DFT results

Cd2TiSnO6 in R3
functional: AM05
remark: doubtful: it includes the strain energy of another functional's geometry
formation energy: -1.80 eV/atom

PtNiAl2 in P21
functional: PET-OMat-S (machine-learned potential)
formation energy: -0.84 eV/atom

Cs3P2BrCl8 in C2/m
functional: SevenNet-0 (machine-learned potential)
formation energy: -1.26 eV/atom

diindium pentatelluride in Cmc21, 2D sheet, 1 layer
functional: PET-MAD-S 1.6+D3(BJ) (machine-learned potential)
formation energy: -0.22 eV/atom

TiTa2Ru3 in P4/mmm
functional: PBEsol
formation energy: -0.44 eV/atom

Y2ScIn3Al2N8 in Pm
functional: PET-MAD-S 1.6 (machine-learned potential)
formation energy: -1.00 eV/atom

Sn2GeSi5C4 in Pm
functional: rSCAN
remark: doubtful: it includes the strain energy of another functional's geometry
formation energy: 0.66 eV/atom

TiCu in P4/mmm
functional: PBE
remark: doubtful: it includes the strain energy of another functional's geometry
formation energy: 0.00 eV/atom
experiment: TiCu (P4/nmm): formation enthalpy -22.2 kJ/mol (powder, calorimetry)

1T-platinum diselenide in P-3m1
functional: SevenNet-0 (machine-learned potential)
remark: doubtful: it includes the strain energy of another functional's geometry
formation energy: -0.38 eV/atom

α-silicon nitride in P31c
functional: MACE-MPA-0+D3(BJ) (machine-learned potential)
formation energy: -1.28 eV/atom
experiment: formation enthalpy -828.9 kJ/mol, or -1.227 eV/atom (α)

MgIn2Sn in Cmmm
functional: revPBE+D3
remark: doubtful: it includes the strain energy of another functional's geometry
formation energy: -0.10 eV/atom

ZrTiSi2 in Pmn21
functional: PBE
formation energy: -0.84 eV/atom

Al3InBP5 in Cm
functional: PBE
formation energy: -0.37 eV/atom

Hf3S3Te2Se in P31m
functional: PBE+D3(BJ)
formation energy: -1.33 eV/atom

TaNb5N10 in Cm
functional: PBE
remark: doubtful: it includes the strain energy of another functional's geometry
formation energy: -0.90 eV/atom

InSb3Se3Te3 in Cm, 2D sheet, 1 layer
functional: r2SCAN+D4
remark: doubtful: it includes the strain energy of another functional's geometry
formation energy: -0.21 eV/atom

GePb3C3Sn in Pmm2
functional: PBEsol
formation energy: 1.12 eV/atom

Ca3As2O8 in R-3m
functional: MACE-MPA-0+D3(BJ) (machine-learned potential)
formation energy: -2.49 eV/atom
experiment: Ca3As2O8 (R3c): formation enthalpy -3330.5 kJ/mol, or -2.6553 eV/atom (298 K)

TaNb3Mo2 in P-3m1
functional: PBEsol
formation energy: -0.08 eV/atom

xenotime YPO4 in I41/amd
functional: rSCAN
remark: doubtful: it includes the strain energy of another functional's geometry
formation energy: -3.28 eV/atom

Cd4Te3Se in P-43m
functional: vdW-DF-cx
formation energy: -0.30 eV/atom

Pd2TeSe3 in P21
functional: PBE
remark: doubtful: it includes the strain energy of another functional's geometry
formation energy: -0.22 eV/atom

rhombohedral antimony triiodide
functional: PET-MAD-S 1.6+D3(BJ) (machine-learned potential)
formation energy: -0.65 eV/atom
experiment: formation enthalpy -0.259 eV/atom (298 K)

MgHg4S5 in R3m
functional: PBE
formation energy: -0.38 eV/atom